r2SCAN run on AuAg2In in P4/mmm, neutral Ne interstitial, 32-atom cell finished: electronic density of states near the Fermi level (within about 0.4 eV) = 0.289 states/eV per atom
PET-OMAD-S (machine-learned potential) run on Pb3Hg3SeTe4S in Cm finished: vt (polycrystal) = 0.962 km s⁻¹, elastic-constant Debye temperature TD = 101.0 K
HSE06 run on orthorhombic CuGe2Mg2Ni(010) in Ibam, No. 72, thickness t = 12.3 Å finished: computed E_gap = 0.00 eV
TM run on hexagonal Nb2Sn3Zr3 in P63/mcm, No. 193, neutral niobium monovacancy (VNb), supercell size: 32 atoms finished: electronic density of states near the Fermi level (within about 0.4 eV) = 0.672 states/eV per atom
SevenNet-0 (machine-learned potential) run on CdGeN2 in Pna21 finished: formation energy = 0.00 eV per atom
HSE06 run on orthorhombic SnTe4Zn2 in Fmm2, No. 42 finished: computed E_gap = 1.15 eV
BLYP run on hexagonal GaHf5Sb3 in P63/mcm, No. 193, substitutional germanium impurity at the gallium site (GeGa), substitution level 1/4 (remark: doubtful: it includes the strain energy of another functional's geometry) finished: substitution energy = -0.12 eV
PET-OMat-S+D3(BJ) (machine-learned potential) run on trigonal arsenic in P-3m1, No. 164, neutral nitrogen at an interstitial site (N(i)), 36-atom supercell, elemental reference states (remark: doubtful: it relaxed to a cell whose proportions differ from the given one's by over 8%) finished: energy of formation = 1.95 eV
LDA run on monoclinic HNa2PZn(100) in P21/m, No. 11, thickness t = 6.0 Å (remark: doubtful: it includes the strain energy of another functional's geometry) finished: surface energy per unit area = 0.40 J m-2
HSE06 run on monoclinic As2In5NSb2 in Cm, No. 8 finished: computed E_gap = 0.00 eV
PBEsol run on MgZnAl in P31m, neutral Al-on-Zn antisite (next to 3 Al and 6 Mg), 27-atom cell finished: electronic density of states near the Fermi level (within about 0.4 eV) = 0.329 states/eV per atom
PBEsol run on monoclinic Cs3In2KO8Sc2 in C2/m, No. 12 finished: electron band mass = 0.46 m_0
r2SCAN run on rhombohedral AsP6Sb in R3, No. 146 finished: formation energy = 0.09 eV per atom
r2SCAN run on monoclinic KO8S2V in C2/m, No. 12, neutral copper at an interstitial site (Cu(i)), supercell size: 36 atoms finished: maximum host-atom displacement Δr_max = 0.561 Å
EV93 run on orthorhombic BNi2Pd(001) in Cmcm, No. 63, thickness t = 10.0 Å finished: electronic density of states near the Fermi level (within about 0.2 eV) = 0.661 states/eV per atom
SCAN+rVV10 run on PbGeTeO6 in P312, V substituting for Te, 1 in 6 (remark: doubtful: it includes the strain energy of another functional's geometry) finished: substitution energy = -3.07 eV
PET-MAD-S 1.6 (machine-learned potential) run on rhombohedral In3La3MgSr in R3m, No. 160 finished: volume = 31.5 Å3/atom
r2SCAN run on monoclinic Cd5MgTe6 in P2, No. 3, neutral cadmium on the tellurium site (CdTe) (next to 4 Cd), supercell size: 24 atoms finished: computed E_LUMO − E_HOMO = 0.118 eV
HSE06 run on tetragonal CuLa3(110) in P4/mmm, No. 123, thickness t = 12.8 Å (remark: doubtful: it includes the strain energy of another functional's geometry) finished: surface energy per unit area = 0.71 J m-2
HSE06 run on CoAl6Ge2 in P31m, neutral Al vacancy (10-fold site), 27-atom cell, from the pure elements (remark: doubtful: it includes the strain energy of another functional's geometry) finished: energy of formation = 1.42 eV
r2SCAN run on B19 PdTi(100), thickness t = 13.6 Å finished: WF = 4.16 eV
BEEF-vdW run on tetragonal CeGe2Ru2 in I4/mmm, No. 139 finished: electronic density of states near the Fermi level (within about 0.4 eV) = 1.210 states/eV per atom, spin polarization near the Fermi level = 47.85 %, maximum local spin moment = 0.789 Bohr magnetons; vs experimental value: ordered moment = 1.98 μB (for Ce, 1.5 K, neutron powder diffraction)
PET-OMAD-S (machine-learned potential) run on LaRu2SiAs in I4mm, (100) surface, 6.3 Å film finished: surface energy per unit area = 1.81 J m-2
OFR2 run on MgAu3Cu in C2/c, Li substituting for Mg, 1 in 6 (remark: doubtful: it includes the strain energy of another functional's geometry) finished: substitution energy = 0.14 eV